First-principles data

Formula & Symmetry & Case & Theory & Remark & Result & expt. \\
\hline
Mo2 Re1 Te8 V1 & Imm2, No. 44 & Va(Te)× (site 3 of 4), 24-atom cell & r2SCAN+rVV10 & - & computed widest gap near the Fermi level 0.212 eV; computed gap between filled and empty levels 0.212 eV & - \\
La2 Mo1 O6 & I4_1/acd, No. 142 & Co(Mo), 1 in 4 & r2SCAN+rVV10 & - & computed widest gap near the Fermi level 1.060 eV; computed gap between filled and empty levels 0.709 eV & La2 Mo1 O6 (I41/acd): optical gap 3.65 eV (at an unstated temperature, by reflection spectroscopy, on a powder) \\
Cd1 Ge1 O6 Te1 & P312, No. 149 & Te(i)×, 27-atom cell & r2SCAN0 & - & computed widest gap near the Fermi level 4.046 eV; computed gap between filled and empty levels 4.046 eV & - \\
F6 Li1 Rb1 Sn1 & P312, No. 149 & H(i)×, 27-atom cell & DD-RSH-CAM & doubtful & computed widest gap near the Fermi level 5.652 eV & - \\
Ag4 Se4 Ti1 & I-4, No. 82 & - & DFT-HSE06 & - & computed widest gap near the Fermi level 1.942 eV; computed gap between filled and empty levels 1.942 eV & - \\
Ge1 O8 Ti3 & P-4m2, No. 115 & Ta(Ti) (site 1 of 2), 1 in 12 & OFR2 & doubtful: the moment doesn't fit the electron count, so bands are partly filled on this k-mesh & computed widest gap near the Fermi level 2.147 eV; computed gap between filled and empty levels 0.000 eV & - \\
Cd1 Hg2 S3 & C2, No. 5 & Bi(Hg), 1 in 8 & HSE06+D3(BJ) & - & computed widest gap near the Fermi level 1.286 eV; computed gap between filled and empty levels 0.000 eV & - \\
LiAg3Cl4 & I-42m & - & PBE0 & - & computed widest gap near the Fermi level 4.158 eV; computed gap between filled and empty levels 4.158 eV & - \\
Br1 Cl1 O2 Sc2 & - & Te(Br) in a sheet, 1 in 4 & HSEsol & - & computed widest gap near the Fermi level 1.818 eV; computed gap between filled and empty levels 1.078 eV; net spin moment of the cell 1 μB; largest spin moment on one atom 0.590 μB & - \\
Rb2 Se2 Te1 & Cc, No. 9 & Vac(Rb)× (7-fold site), 30-atom cell & DFT-HSE06 & doubtful: the run may have ended in a false, metastable or unconverged electronic or spin state & computed widest gap near the Fermi level 0.666 eV; largest spin moment on one atom 0.257 μB & - \\
RbHg2F5 & Immm & neutral Rb vacancy, 32-atom cell & DFT-HSE06 & - & computed widest gap near the Fermi level 2.742 eV; computed gap between filled and empty levels 0.052 eV; net spin moment of the cell 1 μB; largest spin moment on one atom 0.167 μB & - \\
tetragonal silver thiogallate & - & - & DFT-r2SCAN & - & computed widest gap near the Fermi level 1.541 eV; computed gap between filled and empty levels 1.541 eV & band gap 2.62 eV (298 K) \\
LiBaOH & P4/nmm & - & r2SCANh & - & computed widest gap near the Fermi level 3.348 eV; computed gap between filled and empty levels 3.348 eV & - \\
Ba3 O1 S2 & P-3m1, No. 164 & Vac(Ba)× (next to 6 S), 24-atom cell & B1WC & - & computed widest gap near the Fermi level 2.604 eV; computed gap between filled and empty levels 0.000 eV; net spin moment of the cell 2 μB; largest spin moment on one atom 0.187 μB & - \\
Au3TaSe4 & P-43m & neutral Se-on-Au antisite, 32-atom cell & CAM-B3LYP & doubtful: the moment doesn't fit the electron count, so bands are partly filled on this k-mesh & computed widest gap near the Fermi level 0.701 eV; computed gap between filled and empty levels 0.000 eV; net spin moment of the cell 0.500 μB; largest spin moment on one atom 0.235 μB & - \\
B3 Si1 & Imma, No. 74 & Se(Si) (site 1 of 2), 1 in 16 & r2SCAN+D3(BJ) & - & computed widest gap near the Fermi level 1.194 eV; computed gap between filled and empty levels 1.194 eV & undoped B3 Si1 (Imma): band gap 2.0 eV (diffuse reflectance) \\